| formula | space group | system | method | remark | result | expt. |
|---|---|---|---|---|---|---|
| MgCd₄SeTe₄ | No. 119 | - | SOGGA | - | average volume per atom 32.4 A^3/atom | - |
| SnInCu₂Pd₂ | No. 107 | +0.8% biaxial strain in the (110) plane | DFT-HSE06 | - | calculated Eg 0.00 eV | - |
| Be2Zn2STe3 | Pmm2 | - | DFT-PBEsol | without LO-TO splitting | highest optical phonon frequency at Γ 515 1/cm | - |
| ordered Mg₀.₄Zn₀.₆O | No. 8 | - | BEEF-vdW | - | average electron effective mass 0.26 m0 | - |
| NbZrHfTe₆ | No. 156 | - | r2SCAN+rVV10 | - | average volume per atom 29.5 A^3/atom | - |
| Sr2OIBr | Ima2 | - | SevenNet-l3i5+D3(BJ) (machine-learned potential) | - | heat of formation -2.50 eV/atom | - |
| GaInAlBAs₄ | No. 6 | - | DFT-HSE06 | - | average volume per atom 21.6 A^3/atom | - |
| Ba₂GeSe₄ | No. 40 | - | DFT-HSE06 | - | calculated Eg 2.84 eV | - |
| HfCoNiSi3 | R3m | - | DFT-r2SCAN | - | lattice parameter along the a axis 3.864 Å; cell length c 20.09 Å; mass density 7.296 g/cm^3; mean NN distance 2.345 Å; d_min(Co–first shell) 2.333 Å; distance from cobalt to the furthest atom in its first coordination sphere 2.553 Å | - |
| ordered Cd₀.₁₂₅Zn₀.₈₇₅Te | No. 156 | - | DFT-r2SCAN | - | average electron effective mass 0.11 m0 | - |
| ZnMg₃Hg₃Se₇ | No. 146 | - | PET-OMat-S (machine-learned potential) | - | elastic Debye temperature θD 191.0 K | - |
| GdVO4 | P4/nbm | -2% uniaxial strain along [110] | HISS | without LO-TO splitting | highest optical phonon frequency at Γ 885 1/cm | unstrained GdVO4 (I41/a): highest zone-centre phonon 830 cm⁻¹ (Raman) |
| ZnCd₂MgSe₄ | No. 160 | - | DFT-PBEsol | - | incompressibility 53 GPa | - |
| beryllium monosulfide | No. 164 | -1% biaxial strain in the (0001) plane | SevenNet-0+D3(BJ) (machine-learned potential) | - | lowest zone-centre optic mode frequency (negative when imaginary) 166.5 1/cm | - |
| Th₂N₂Se | No. 164 | +2% uniaxial strain along [1-100], other dimensions held | DFT-r2SCAN | - | ε(0) 22.4 | - |
| PbSn3Se2S2 | Cmmm | - | DFT-r2SCAN | - | mass density 6.156 g/cm^3; mean NN distance 2.961 Å; lattice parameter along the a axis 8.435 Å; b 11.90 Å; cell length c 4.220 Å; average nearest-neighbor distance around Se (CN = 6) 2.981 Å | - |